{"compound": "PdNiGe2", "space_group": "P21/m", "system": "+3% biaxial strain in the (001) plane, other dimensions held", "method": "PBEsol", "theoretical band gap [eV]": 0.00}
{"compound": "GaS", "system": "sheet, +4.5% biaxial strain in its plane", "method": "PBE0@PBE", "theoretical band gap [eV]": 2.91}
{"compound": "matlockite (PbFCl)", "space_group": "P4/nmm, tetragonal", "system": "-1.5% uniaxial strain parallel to [001]", "method": "HSE06@PBE", "theoretical band gap [eV]": 4.48, "expt.": "unstrained PbFCl (P4/nmm): band gap = 5.2 eV (single crystal, reflection spectroscopy)"}
{"compound": "ordered Hf0.5Zr0.5S2", "space_group": "P-3m1, trigonal", "system": "external pressure of 1 GPa", "method": "PBE0@PBE", "theoretical band gap [eV]": 2.17}
{"compound": "MoReSe4", "space_group": "P-6m2", "system": "at 1.5 GPa", "method": "r²SCAN", "theoretical band gap [eV]": 0.00}
{"compound": "4H-SiC", "system": "-0.8% (0001) biaxial strain", "method": "PBE0", "theoretical band gap [eV]": 4.04, "expt.": "unstrained SiC (4H polytype, P63mc): band gap = 3.26 eV"}
{"compound": "V6PdSi", "space_group": "Pm-3, cubic", "method": "PBE", "theoretical band gap [eV]": 0.00}
{"compound": "TiGeSi", "space_group": "Fdd2, orthorhombic", "system": "-1.6% (001) biaxial strain", "method": "PBE", "theoretical band gap [eV]": 0.00}
{"compound": "PbSi4C3Ge2", "space_group": "R3m", "system": "at 2 GPa", "method": "rev-vdW-DF2", "theoretical band gap [eV]": 0.00}
{"compound": "MoSSe", "space_group": "P-3m1, trigonal", "system": "using the HfSSe cell parameters", "method": "rev-vdW-DF2", "theoretical band gap [eV]": 0.00, "expt.": "MoSSe (P3m1): optical gap = 1.78 eV (film, 1 layer, 0 K, photoluminescence of the neutral exciton)"}
{"compound": "KLaHf2O6", "space_group": "P4/mmm, tetragonal", "method": "HSE06@PBE", "theoretical band gap [eV]": 5.25}
{"compound": "ordered Sn0.25Si0.75O2", "space_group": "P3, trigonal", "system": "-3% (0001) biaxial strain", "method": "HSE06@PBE", "theoretical band gap [eV]": 5.33}
{"compound": "TiMoSe3Te", "space_group": "P3m1, trigonal", "system": "using the WMoSe3Te cell parameters", "method": "r²SCAN+rVV10", "theoretical band gap [eV]": 0.00}
{"compound": "ordered Sn0.2Si0.8C", "space_group": "P3m1, trigonal", "system": "+2% uniaxial strain parallel to [0001]", "method": "HSE06@PBE", "theoretical band gap [eV]": 1.67}
{"compound": "ZrCo6Ge3Si3", "space_group": "P-6m2", "system": "+1.6% uniaxial strain along [1-100]", "method": "r²SCAN", "theoretical band gap [eV]": 0.00}
{"compound": "HfSiN2O", "space_group": "Cm, monoclinic", "system": "using the GeSiN2O cell parameters", "method": "HSE06", "theoretical band gap [eV]": 4.53}
{"compound": "FePdAs2Se2", "space_group": "P21", "system": "at 2.5 GPa", "method": "PBE0", "theoretical band gap [eV]": 1.68}
{"compound": "NbSi2CGe2", "space_group": "P3m1, trigonal", "method": "LDA", "theoretical band gap [eV]": 0.00}
{"compound": "anatase (TiO2)", "method": "r²SCAN", "theoretical band gap [eV]": 2.53, "expt.": "band gap = 3.2 eV (anatase)"}
{"compound": "W2Ir3Co3", "space_group": "Amm2, orthorhombic", "method": "TPSS", "theoretical band gap [eV]": 0.00}
{"compound": "ordered WS0.5Se1.5", "space_group": "Pmn21, orthorhombic", "system": "strained +5.4% in shear between [100] and [010]", "method": "rev-vdW-DF2", "theoretical band gap [eV]": 0.93}
{"compound": "In3GaSe2S2", "space_group": "P3m1, trigonal", "system": "-1.2% (0001) biaxial strain", "method": "LDA", "theoretical band gap [eV]": 0.73}
{"compound": "ordered SnS0.5Se0.5", "system": "ultrathin sheet, uniaxially strained in-plane by +1.6%, normal to a shortest lattice vector", "method": "PBEsol", "theoretical band gap [eV]": 0.98}
{"compound": "rutile-type CoF2", "method": "PBEsol", "remark": "doubtful", "theoretical band gap [eV]": 0.19}
{"compound": "tetragonal Bi2Pd", "system": "-3.6% uniaxial strain parallel to [110]", "method": "LDA", "theoretical band gap [eV]": 0.00, "expt.": "unstrained Bi2Pd (I4/mmm): band gap = 0 eV (a metal, no gap)"}
{"compound": "BeNiO2", "space_group": "P3m1, trigonal", "method": "AM05", "theoretical band gap [eV]": 0.00}
{"compound": "Hf2TiNbN4", "space_group": "Pmn21, orthorhombic", "system": "+2% (001) biaxial strain", "method": "optB88-vdW", "theoretical band gap [eV]": 0.00}
{"compound": "4H-SnS2", "space_group": "P63mc, hexagonal", "system": "+0.8% (0001) biaxial strain", "method": "LDA (VWN)", "theoretical band gap [eV]": 0.80, "expt.": "unstrained SnS2 (4-layer polytype, P63mc): band gap = 2.22 eV (optical absorption)"}
{"compound": "Sn2ZrTiO6", "space_group": "Pmm2, orthorhombic", "method": "LDA", "theoretical band gap [eV]": 1.50}
{"compound": "PbSn3O4", "system": "sheet", "method": "GLLB-SC", "theoretical band gap [eV]": 4.61}
{"compound": "MgCd2Zn3O6", "space_group": "Cm", "system": "+3.6% biaxial strain in the (100) plane", "method": "HSE06@PBE", "theoretical band gap [eV]": 2.02}
{"compound": "CaMg2Sb2", "space_group": "P-3m1", "method": "GLLB-SC", "theoretical band gap [eV]": 1.88}